With WC, we obtain for Mg3HfMn2N6 [No. 12] (remark: not the ground state) a maximum spin magnetic moment on a single atom of 2.794 μB.

Calculations on a neutral Sn vacancy in Sr3RhIn3Sn2 [P31m] (27-atom cell) with rev-vdW-DF2 (remark: doubtful: the average over energy may be far from the value at the Fermi level itself, and can even change the other way) yield a DOS within ~0.4 eV of EF of 0.564 states/eV per atom.

Calculations on the (11-20) surface of LaPt2Ga [P63/mmc] (10.9 Å film) with DFT-LDA (remark: doubtful: it includes the strain energy of another functional's geometry) yield an E_surf of 1.38 J/m2.

With r2SCAN meta-GGA, we obtain for Rb2LaOsO6 [No. 225] a V/N of 15.7 Å³ per atom.

With DFT-LDA, we obtain for VCr [No. 227] a DOS within ~0.2 eV of EF of 0.930 states/eV per atom and a ⟨vF⟩ of 4.630 10⁵ m/s.

Calculations on Sc5Pd4Zn (101) [No. 123] (9.6 Å film) with r2SCAN meta-GGA yield a work function φ of 3.70 eV.

Calculations on HfZn8 (100) [No. 139] (8.3 Å film) with GGA-PBEsol yield an E_surf of 1.13 J/m2.

With HSE06 hybrid DFT, we obtain for GaO [No. 71] a calculated band gap Eg of 3.02 eV.

Calculations on BaAgSi (100) [No. 71] (6.7 Å film) with r²SCAN+SOC yield a work function φ of 3.21 eV.

With GGA-PBEsol, we obtain for Ni2In3 (11-20) [No. 164] (6.5 Å film) a DOS within ~0.2 eV of EF of 0.537 states/eV per atom.

Calculations on Hg substituting for Tl in TlGaF6 [No. 148] (1 in 4) with GGA-PBEsol yield a substitution energy E_sub of 3.23 eV.

With PET-OMat-S (machine-learned potential), we obtain for Al substituting for Ga in V6PtGa [No. 200] (1 in 4) a substitution energy E_sub of 0.07 eV.

With DFT-LDA, we obtain for Cu2SiSe3 (100) [No. 36] (17.2 Å film) (remark: doubtful: it includes the strain energy of another functional's geometry) an E_surf of 0.37 J/m2.

Calculations on Hf2Si2TeS [No. 99] with DFT-LDA yield a calculated band gap Eg of 0.00 eV.

Calculations on ordered Hf0.375Ti0.625N [No. 166] with r2SCAN meta-GGA yield a lattice parameter a of 3.079 Å and a lattice constant c of 60.20 Å.

Calculations on Li substituting for Zn (next to 1 Pd and 2 Zn) in Ba3Pd2Zn4 [No. 12] (1 in 12) with BLYP yield a DOS within ~0.4 eV of EF of 0.589 states/eV per atom.

With GGA-PBEsol, we obtain for Co5Ir7 [No. 65] a V/N of 12.6 Å³ per atom.

Calculations on a neutral Sn vacancy (site 1 of 3) in LaTa6Sn6 [P6/mmm] (26-atom cell) with r2SCAN meta-GGA yield an average outward displacement of the defect's nearest neighbors of 0.010 Å and a greatest distance moved by any host atom of 0.010 Å.

With r²SCAN+SOC, we obtain for Ta2Ru5Rh [No. 38] a DOS within ~0.4 eV of EF of 1.016 states/eV per atom.

Calculations on Sc5Al3 (100) [No. 139] (10.9 Å film) with HSE06 hybrid DFT (remark: doubtful: it includes the strain energy of another functional's geometry) yield an E_surf of 1.32 J/m2.

Calculations on ordered BaS0.8Te0.2 [No. 87] with HSE06 hybrid DFT yield a V/N of 35.0 Å³ per atom.

Calculations on TaW7As8 [No. 8] with r2SCAN meta-GGA yield a formation enthalpy of -0.05 eV atom⁻¹.

Calculations on Mg2Cd2S3Se [Cmmm] with HSE06 hybrid DFT yield a calculated largest energy gap near the Fermi level of 0.960 eV and a calculated occupied-unoccupied gap of 0.960 eV.

With HSE06 hybrid DFT, we obtain for Mg substituting for Ag in Ag2GeS3 [No. 8] (1 in 12) (remark: doubtful: a missing or small moment may come from starting with too little spin, or none) a calculated largest energy gap near the Fermi level of 1.116 eV and a calculated occupied-unoccupied gap of 0.000 eV. Experimentally, undoped Ag2GeS3 (Cmc21) has a band gap of 1.98 eV (optical absorption edge).